WAgNi4 in F-43m by EAM (force field) → minimum optical phonon frequency ω_min at the Γ point (imaginary modes negative) 79.17 cm^-1
Li2MoBr6 in R-3, no. 148 by r2SCAN+rVV10 → minimum optical phonon frequency ω_min at the Γ point (imaginary modes negative) 63.61 cm^-1
Ba2RuRhSi2 in P-4m2 by PET-MAD-S 1.6 (machine-learned potential) → C44 16.60 GPa, isotropic Poisson ratio (VRH) 0.217, aggregate compressional wave velocity VP 3.861 km s⁻¹, transverse elastic wave velocity in the polycrystal 2.321 km s⁻¹, Debye temperature derived from elastic moduli 259.0 K
tetradymite (Bi2Te2S) in R-3m, +2.25% shear strain between [1-100] and [0001] by evGW0@r2SCAN → computed energy gap 0.74 eV [experiment: unstrained Bi2Te2S (R-3m): band gap = 0.22 eV (polycrystal, from the Seebeck coefficient against temperature)]
BaCaZnSb2 in Cmc21 by r2SCAN+SOC (remark: doubtful: the gap is so narrow that the bands may be inverted) → directional harmonic mean hole mass ⟨1/mh*⟩⁻¹ 0.258 m0
zinc-blende ZnTe, -2.4% axial strain in the [110] direction by CHGNet 0.3.0+D3(BJ) (machine-learned potential) → E_strain 0.693 meV atom⁻¹, tension-positive uniaxial stress -0.379 GPa
Cs2ScAlTe4 in C2, +2% biaxial strain in the (001) plane by r²SCAN → minimum optical phonon frequency ω_min at the Γ point (imaginary modes negative) 20.11 cm^-1, ⟨ε∞⟩ 4.171, directionally averaged long-wavelength refractive index 2.042
HfVW in P4/nmm, no. 129 by AM05 → mean atomic volume 16.4 Å^3/atom
Th4N4BrCl3 in I4mm, no. 107 by vdW-DF-cx → mean atomic volume 19.4 Å^3/atom
RuPtO4 in Cmmm, +1.2% biaxial strain in the (001) plane by AM05 → mean atomic volume 10.7 Å^3/atom
Rh2CuAl2 in P3m1, no. 156 by PET-OMat-S (machine-learned potential) (remark: without LO-TO splitting) → highest Γ-point phonon frequency 344 cm^-1
Hf2SnN MAX phase by GGA-PBEsol → minimum optical phonon frequency ω_min at the Γ point (imaginary modes negative) 53.34 cm^-1
InAl3SbAs3 in Pm by GGA-PBEsol → minimum optical phonon frequency ω_min at the Γ point (imaginary modes negative) 45.32 cm^-1
Cs5AgCl4 in I4/mmm, no. 139, fixed Cs5AgBr4 cell by HSE → computed energy gap 1.98 eV
Y3Ru2Ni in P4/mmm, no. 123, +2% (110) biaxial strain by HSE → mean atomic volume 19.8 Å^3/atom
ceria (cerium dioxide), +0.8% axial strain in the [110] direction by GGA-PBEsol → E_strain 0.397 meV atom⁻¹, tension-positive uniaxial stress 1.435 GPa
MgAg2Cu in I4/mmm, -2.4% biaxial strain in the (110) plane by PET-OMAD-S (machine-learned potential) → E_strain 8.939 meV atom⁻¹, mean in-plane stress (negative in compression) -3.857 GPa
Al2SSe2 in Cm, no. 8 by GGA-PBEsol → minimum optical phonon frequency ω_min at the Γ point (imaginary modes negative) 51.00 cm^-1
Bi8Te3S9 in Pm, no. 6 by rVV10 → computed energy gap 0.67 eV
SnSi3 in P-6m2, no. 187, +1% axial strain in the [0001] direction by r2SCAN+rVV10 → computed energy gap 0.00 eV
CaYRh2 in P4/mmm, no. 123 by HSE (remark: doubtful: it includes the strain energy of another functional's geometry) → ΔEf -0.76 eV per atom
SnSiGe2 in P3m1, no. 156, at 3 GPa by r²SCAN → mean atomic volume 23.9 Å^3/atom
Fe3PbSi2 in P-6m2, no. 187 by GGA-PBEsol → mean atomic volume 14.8 Å^3/atom
Al4InNPAs3 in Cm, no. 8, fixed Al4GaNPAs3 cell by r²SCAN → average nearest-neighbor distance 2.201 angstrom, average distance from the In site to its 4 nearest neighbors 2.415 angstrom
SnBi2Se2Te2 in R3m, no. 160, +0.8% (0001) biaxial strain by HSE (remark: doubtful: the k-points may have missed a band edge, or a crossing of bands) → computed energy gap 0.20 eV
RhPt3 in Pmmm by GGA-PBEsol (remark: without LO-TO splitting) → highest Γ-point phonon frequency 210 cm^-1
WC-type vanadium nitride by r²SCAN → DOS within ~0.4 eV of EF 0.195 states/eV per atom, direction-averaged Drude plasma frequency 1.588 eV, ab-plane unscreened plasma frequency 1.645 eV, free-carrier plasma energy in the c direction 1.469 eV, ρ × λ (directional average) 66.11 10⁻¹⁶ Ω m², basal-plane ρλ 61.04 10⁻¹⁶ Ω m² [experiment: VN (Fm-3m): plasma energy = 8.04 eV (film, 295 K, Drude-Lorentz fit to published optical spectra)]
BaO4I2 in Ccce, no. 68 by r2SCAN+D3(BJ)-ATM → computed energy gap 1.17 eV
K2TiTeO6 in Fm-3m, no. 225, fixed K2HfTeO6 cell by r2SCAN+D3(BJ) → minimum optical phonon frequency ω_min at the Γ point (imaginary modes negative) 86.47 cm^-1, ⟨ε∞⟩ 5.258, directionally averaged long-wavelength refractive index 2.293, Δn (ne − no) 0.000
TiSnPtS6 in P3m1, no. 156, fixed HfSnPtS6 cell by LC-ωPBE → computed energy gap 5.47 eV
B20 RuGe in P213, no. 198, +1% axial strain in the [111] direction by GGA-PBEsol (remark: doubtful: the gap is so narrow that the bands may be crossed or inverted) → computed smallest direct gap 0.239 eV [experiment: unstrained RuGe (B20 cubic, P213): band gap = 0.15 eV (ceramic, electrical resistivity)]
2H-zinc sulphide, -1.2% axial strain in the [11-20] direction by GGA-PBEsol → E_strain 1.024 meV atom⁻¹, tension-positive uniaxial stress -1.145 GPa